DFT results

WOBr3 (space group C2/m), +2% uniaxial strain along [100] by rVV10 → average volume per atom 25.6 Å³ per atom
Al2S2Se (space group Immm) by SCAN → calculated smallest valence-to-conduction band gap at the same k-point 1.721 eV
AuGa3Sc3Si2 (space group P-62m) by PBEsol → C33 170.4 GPa, C44 61.27 GPa, Poisson's ratio (Voigt–Reuss–Hill average) 0.361, polycrystalline P-wave velocity 4.723 km/s, transverse wave speed c_T in a polycrystalline solid 2.204 km/s, Debye temperature Θ_D from the average sound velocity 287.1 K
Cd5S4Te (space group I-4) by PBEsol → Debye temperature Θ_D from the average sound velocity 203.0 K
Hf3Sn2Zr (space group P-4m2) by rev-vdW-DF2 → mean density of states in a window of roughly ±0.2 eV centred on E_F 0.709 states/eV per atom
AgRh2Ru (space group P3m1) by MS2 → mean density of states in a window of roughly ±0.2 eV centred on E_F 1.349 states/eV per atom, average band velocity magnitude at E_F 2.995 10⁵ m/s
TiTaAl4 (space group Amm2) by HSE06 → average volume per atom 15.8 Å³ per atom
AlVO4 (aluminum orthovanadate) (space group P2/c) by r²SCAN → formation energy per atom -2.85 eV per atom
tetragonal Ni3Ta by LDA → average volume per atom 11.6 Å³ per atom; vs lab value: volume = 12.26 Å³/atom (diffraction)
Al4Eu2NiPdZn2 (space group Amm2) by r²SCAN → mean density of states in a window of roughly ±0.4 eV centred on E_F 1.532 states/eV per atom, degree of spin polarisation around E_F 65.21 %, Voigt–Reuss–Hill shear modulus 33.98 GPa, E_Hill 88.94 GPa, highest Γ-point phonon frequency of the simulation cell 322.7 cm-1, largest atomic spin magnetic moment 6.779 μB
MgS2Zn (space group Pna2_1), under biaxial strain of -0.5% in the (001) plane by mBEEF → calculated smallest valence-to-conduction band gap at the same k-point 3.873 eV
Au3Ni (space group I4/mmm) by PBEsol+DMFT → calculated band gap 0.00 eV
Bi2Ca2O7 (space group C2/m) by r²SCAN → density 5.282 g/cm^3, mean nearest-neighbour distance 2.050 Å, cell length b 9.968 Å, c lattice constant 5.525 Å, lattice parameter β (conventional cell) 100.8 degrees, Bi-site bond length averaged over the 4 nearest neighbours 2.010 Å
BaO6Se2Sr (space group R-3) by HSE06 → electron effective mass 2.01 m₀
CaIr2O6 (space group P-31m), on the lattice of BaIr2O6 by LDA → calculated band gap 0.00 eV
Cd3LiO4Rb (space group Cm), [010] axis strained uniaxially by +1% by r²SCAN → E_strain 0.339 meV/atom, σ_uniaxial (tensile > 0) 0.698 GPa
CsGaInO4Rb (space group I-4), under 3 GPa pressure by PBEsol → average volume per atom 17.4 Å³ per atom
WPt2 (space group Immm) by PET-OMat-S (machine-learned potential) (remark: without LO-TO splitting) → highest Γ-point phonon frequency 178 cm-1
O2SbY2 (space group I4/mmm) by MACE-MPA-0 (machine-learned potential) → C44 21.23 GPa, Poisson's ratio (Voigt–Reuss–Hill average) 0.346, polycrystalline P-wave velocity 4.851 km/s, transverse wave speed c_T in a polycrystalline solid 2.354 km/s, Debye temperature Θ_D from the average sound velocity 290.7 K
Br3CsPd (space group C2/m), under biaxial strain of +4.5% in the (100) plane by PBEsol (remark: doubtful) → relative permittivity ε_r (electronic contribution, averaged over directions) 3.767, orientationally averaged refractive index in the long-wavelength limit 1.941
NOTi4 (space group P2/m) by PBEsol → N-site bond length averaged over the 6 nearest neighbours 2.071 Å
C2Hf2NNb (space group I4mm) by PET-OMAD-S (machine-learned potential) → average volume per atom 11.5 Å³ per atom
Cu2Hg2MgSr (space group P-3m1) by HSE12s (remark: without LO-TO splitting) → highest Γ-point phonon frequency 189 cm-1
AgFPbTe (space group P4/nmm), under 6 GPa pressure by PBEsol → average volume per atom 20.0 Å³ per atom